Cu2SiS3 [Imm2], -2.25% biaxial strain in the (010) plane, other dimensions held
functional: LDA
energy relative to the unstrained cell: 13.70 meV/atom
mean in-plane stress, positive in tension: -5.864 GPa

hexagonal tantalum nitride [P-62m, no. 189], P = 4 GPa
functional: PBEsol
volume: 11 Å³ per atom
experiment: TaN (P-62m) at ambient pressure: volume 11.34 Å³/atom (diffraction)

monoclinic SrAgIn [C2/m, no. 12]
functional: PET-OMat-S (machine-learned potential)
volume: 28 Å³ per atom

tetragonal Ca2IrH5 [I4mm, no. 107]
functional: HSE06
remark: without LO-TO splitting
top optical phonon: 2045 cm⁻¹

monoclinic Ag3Al2GaO6 [C2/m, no. 12]
functional: r2SCAN
mean distance from Al to its 6 nearest neighbours: 1.921 Å
mean distance from Ga to its 6 nearest neighbours: 1.988 Å

tetragonal Rb2MgSiTe4 [I-42m, no. 121]
functional: HSE06
lowest optical phonon at the zone centre (negative if imaginary): 44.83 cm⁻¹

rhombohedral Ta2W4Mo [R-3m, no. 166], uniaxial strain ∥ [0001]: +1.6%, transverse dimensions constant
functional: PBEsol
density of states within about 0.2 eV of the Fermi level: 0.387 states/eV per atom
energy relative to the unstrained cell: 5.234 meV/atom
uniaxial stress, positive in tension: 6.217 GPa

cubic zirconium carbide
functional: LDA
volume: 12 Å³ per atom
experiment: volume 12.98 Å³/atom (298 K, diffraction)